First-principles data

Cu3Pt [I4/mmm] was studied in PBEsol, where its phonon-limited basal-plane resistivity at 300 K equals 2.902 μΩ-cm, its phonon contribution to the c-axis resistivity at 300 K equals 2.550 μΩ-cm, its EPC constant λ equals 0.101 and its electron mean free path (EMFP) at 300 K equals 35.32 nm. In experiments on Cu3Pt (Fm-3m), the resistivity is 1.8 μΩ cm (298 K, disordered, phonon part only). In experiments on Cu3Pt (disordered fcc (A1), Fm-3m), the resistivity is 1.8 μΩ cm (298 K, phonon part only, residual resistivity subtracted).

rhombohedral Au3Al [R-3m, #166] was studied in r²SCAN, where its phonon-limited basal-plane resistivity at 300 K equals 15.00 μΩ-cm, its phonon contribution to the c-axis resistivity at 300 K equals 18.70 μΩ-cm, its EPC constant λ equals 0.474 and its electron mean free path (EMFP) at 300 K equals 10.92 nm.

Within r²SCAN, tetragonal BaPdSnSi2 [I4mm, #107] (in the BaPdGeSi2 lattice) is found to have a phonon-limited basal-plane resistivity at 300 K of 14.88 μΩ-cm, a phonon contribution to the c-axis resistivity at 300 K of 30.73 μΩ-cm, an EPC constant λ of 0.416 and an electron mean free path (EMFP) at 300 K of 9.400 nm.

Within r²SCAN, tetragonal LaLuH4 [P4/mmm, #123] ((1,1) superlattice) is found to have a phonon-limited basal-plane resistivity at 300 K of 24.03 μΩ-cm, a phonon contribution to the c-axis resistivity at 300 K of 24.37 μΩ-cm, an EPC constant λ of 0.378 and an electron mean free path (EMFP) at 300 K of 9.548 nm.

trigonal VMo2SiC4 [P3m1, #156] was studied in r²SCAN, where its phonon-limited basal-plane resistivity at 300 K equals 47.12 μΩ-cm, its phonon contribution to the c-axis resistivity at 300 K equals 323.1 μΩ-cm, its EPC constant λ equals 0.637 and its electron mean free path (EMFP) at 300 K equals 4.154 nm.

Within PBEsol, tetragonal Sr2GaO4 [I4/mmm, #139] (in the Sr2AlO4 lattice) (remark: doubtful) is found to have a phonon-limited basal-plane resistivity at 300 K of 90.76 μΩ-cm, a phonon contribution to the c-axis resistivity at 300 K of 152.0 μΩ-cm, an EPC constant λ of 0.440 and an electron mean free path (EMFP) at 300 K of 1.939 nm.

Within PBEsol, YAgGe [P63mc] (remark: doubtful) is found to have a phonon-limited basal-plane resistivity at 300 K of 32.02 μΩ-cm, a phonon contribution to the c-axis resistivity at 300 K of 90.12 μΩ-cm, an EPC constant λ of 0.102 and an electron mean free path (EMFP) at 300 K of 22.94 nm.

Within r²SCAN, rhombohedral VMo6 [R-3m, #166] is found to have a phonon-limited basal-plane resistivity at 300 K of 5.803 μΩ-cm, a phonon contribution to the c-axis resistivity at 300 K of 6.006 μΩ-cm, an EPC constant λ of 0.308 and an electron mean free path (EMFP) at 300 K of 14.59 nm.

Within r²SCAN, tetragonal ZrV [P4/nmm, #129] is found to have a phonon-limited basal-plane resistivity at 300 K of 35.92 μΩ-cm, a phonon contribution to the c-axis resistivity at 300 K of 89.86 μΩ-cm, an EPC constant λ of 0.654 and an electron mean free path (EMFP) at 300 K of 2.693 nm.

Within PBEsol, rhombohedral W3N2 [R-3c, #167] is found to have a phonon-limited basal-plane resistivity at 300 K of 65.64 μΩ-cm, a phonon contribution to the c-axis resistivity at 300 K of 103.7 μΩ-cm, an EPC constant λ of 1.228 and an electron mean free path (EMFP) at 300 K of 1.994 nm.

Within r²SCAN, rhombohedral Mg5Ag [R32, #155] (in the Mg5In lattice) is found to have a phonon-limited basal-plane resistivity at 300 K of 7.404 μΩ-cm, a phonon contribution to the c-axis resistivity at 300 K of 6.116 μΩ-cm, an EPC constant λ of 0.281 and an electron mean free path (EMFP) at 300 K of 20.31 nm.

Within r²SCAN, hexagonal YHfNi4Ga2 [P-6m2, #187] is found to have a phonon-limited basal-plane resistivity at 300 K of 18.12 μΩ-cm, a phonon contribution to the c-axis resistivity at 300 K of 55.69 μΩ-cm, an EPC constant λ of 0.398 and an electron mean free path (EMFP) at 300 K of 5.449 nm.

cubic copper [Fm-3m, #225] ([001] axis strained by +2%, remaining dimensions unchanged) was studied in r²SCAN, where its phonon-limited basal-plane resistivity at 300 K equals 1.790 μΩ-cm, its phonon contribution to the c-axis resistivity at 300 K equals 1.780 μΩ-cm, its EPC constant λ equals 0.133 and its electron mean free path (EMFP) at 300 K equals 38.65 nm. Experiment gives unstrained Cu (Fm-3m) an electron–phonon coupling constant of 0.13 (tunnelling). Experiment gives unstrained Cu (fcc, Fm-3m) a resistivity of 1.7 μΩ cm (298 K) and a resistivity of 1.72 μΩ cm (293 K).

Within PBEsol, tetragonal ZrTi2Ga4 [I4/mmm, #139] is found to have a phonon-limited basal-plane resistivity at 300 K of 49.92 μΩ-cm, a phonon contribution to the c-axis resistivity at 300 K of 22.28 μΩ-cm, an EPC constant λ of 0.409 and an electron mean free path (EMFP) at 300 K of 3.939 nm.

NiMoP2 [P63/mmc] was studied in PBEsol, where its phonon-limited basal-plane resistivity at 300 K equals 20.69 μΩ-cm, its phonon contribution to the c-axis resistivity at 300 K equals 20.12 μΩ-cm, its EPC constant λ equals 0.258 and its electron mean free path (EMFP) at 300 K equals 10.93 nm.

Within PBEsol, tetragonal Hf2Ti2C3 [I4/mmm, #139] (in the Hf2Mo2C3 lattice) is found to have a phonon-limited basal-plane resistivity at 300 K of 44.10 μΩ-cm, a phonon contribution to the c-axis resistivity at 300 K of 34.13 μΩ-cm, an EPC constant λ of 0.269 and an electron mean free path (EMFP) at 300 K of 6.834 nm.

tetragonal BaSr3Zn2 [P4mm, #99] was studied in r²SCAN, where its phonon-limited basal-plane resistivity at 300 K equals 34.13 μΩ-cm, its phonon contribution to the c-axis resistivity at 300 K equals 48.84 μΩ-cm, its EPC constant λ equals 0.317 and its electron mean free path (EMFP) at 300 K equals 6.626 nm.

Hf2ZrRh [P4/mmm] was studied in r²SCAN, where its phonon-limited basal-plane resistivity at 300 K equals 44.84 μΩ-cm, its phonon contribution to the c-axis resistivity at 300 K equals 55.32 μΩ-cm and its electron mean free path (EMFP) at 300 K equals 2.725 nm.

hexagonal ScZn2 [P-62m, #189] was studied in PBEsol, where its phonon-limited basal-plane resistivity at 300 K equals 60.57 μΩ-cm, its phonon contribution to the c-axis resistivity at 300 K equals 22.49 μΩ-cm, its EPC constant λ equals 0.364 and its electron mean free path (EMFP) at 300 K equals 5.391 nm.

SrIr2In2 [I4/mmm] was studied in r²SCAN, where its phonon-limited basal-plane resistivity at 300 K equals 21.06 μΩ-cm, its phonon contribution to the c-axis resistivity at 300 K equals 12.20 μΩ-cm, its EPC constant λ equals 0.296 and its electron mean free path (EMFP) at 300 K equals 10.99 nm.

tetragonal Zr2CN [P4mm, #99] was studied in PBEsol, where its phonon-limited basal-plane resistivity at 300 K equals 16.46 μΩ-cm, its phonon contribution to the c-axis resistivity at 300 K equals 15.64 μΩ-cm, its EPC constant λ equals 0.485 and its electron mean free path (EMFP) at 300 K equals 7.842 nm.

Within r²SCAN, hexagonal Zr4GaSnC2 [P-6m2, #187] is found to have a phonon-limited basal-plane resistivity at 300 K of 17.27 μΩ-cm, a phonon contribution to the c-axis resistivity at 300 K of 41.67 μΩ-cm, an EPC constant λ of 0.317 and an electron mean free path (EMFP) at 300 K of 10.78 nm.

Within r²SCAN, trigonal TiAg [P-3m1, #164] ((2,2) superlattice) is found to have a phonon-limited basal-plane resistivity at 300 K of 118.6 μΩ-cm, a phonon contribution to the c-axis resistivity at 300 K of 104.4 μΩ-cm, an EPC constant λ of 0.631 and an electron mean free path (EMFP) at 300 K of 1.743 nm.

Within r²SCAN, hexagonal SrZnSi [P63/mmc, #194] (remark: doubtful) is found to have a phonon-limited basal-plane resistivity at 300 K of 56.75 μΩ-cm, a phonon contribution to the c-axis resistivity at 300 K of 239.8 μΩ-cm, an EPC constant λ of 0.174 and an electron mean free path (EMFP) at 300 K of 10.19 nm.

tetragonal Y4Zr [I4/m, #87] was studied in r²SCAN, where its phonon-limited basal-plane resistivity at 300 K equals 95.65 μΩ-cm, its phonon contribution to the c-axis resistivity at 300 K equals 98.92 μΩ-cm, its EPC constant λ equals 0.626 and its electron mean free path (EMFP) at 300 K equals 2.104 nm.

ScZrCu2Ga2 [P-6m2] (on the lattice of YZrCu2Ga2) was studied in r²SCAN, where its phonon-limited basal-plane resistivity at 300 K equals 74.07 μΩ-cm, its phonon contribution to the c-axis resistivity at 300 K equals 123.2 μΩ-cm, its EPC constant λ equals 0.767 and its electron mean free path (EMFP) at 300 K equals 2.629 nm.

tetragonal WNi3Cu2 [P4/mmm, #123] (in the WNi3Zn2 lattice) was studied in PBEsol, where its phonon-limited basal-plane resistivity at 300 K equals 14.62 μΩ-cm, its phonon contribution to the c-axis resistivity at 300 K equals 15.28 μΩ-cm, its EPC constant λ equals 0.291 and its electron mean free path (EMFP) at 300 K equals 7.386 nm.

tetragonal NbNiSi [P4/nmm, #129] was studied in r²SCAN, where its phonon-limited basal-plane resistivity at 300 K equals 35.47 μΩ-cm, its phonon contribution to the c-axis resistivity at 300 K equals 14.30 μΩ-cm, its EPC constant λ equals 0.372 and its electron mean free path (EMFP) at 300 K equals 4.647 nm.

Within r²SCAN, tetragonal CuZn2Al [I-4m2, #119] is found to have a phonon-limited basal-plane resistivity at 300 K of 5.788 μΩ-cm, a phonon contribution to the c-axis resistivity at 300 K of 6.471 μΩ-cm, an EPC constant λ of 0.404 and an electron mean free path (EMFP) at 300 K of 13.15 nm.

Within PBEsol, tetragonal TiNi4Al5 [P4/mmm, #123] (in the CoNi4Al5 lattice) is found to have a phonon-limited basal-plane resistivity at 300 K of 9.437 μΩ-cm, a phonon contribution to the c-axis resistivity at 300 K of 20.22 μΩ-cm, an EPC constant λ of 0.264 and an electron mean free path (EMFP) at 300 K of 11.37 nm.

Within PBEsol, Ti2Nb3 [R-3m] (on the lattice of Ti2W3) is found to have a phonon-limited basal-plane resistivity at 300 K of 44.70 μΩ-cm, a phonon contribution to the c-axis resistivity at 300 K of 53.36 μΩ-cm, an EPC constant λ of 1.255 and an electron mean free path (EMFP) at 300 K of 1.532 nm.

Within r²SCAN, MAX-phase V2CGe (at 3 GPa) is found to have a phonon-limited basal-plane resistivity at 300 K of 26.82 μΩ-cm, a phonon contribution to the c-axis resistivity at 300 K of 27.88 μΩ-cm, an EPC constant λ of 0.464 and an electron mean free path (EMFP) at 300 K of 4.849 nm. Experiment gives V2CGe (P63/mmc) at ambient pressure a resistivity of 21 μΩ cm (295 K).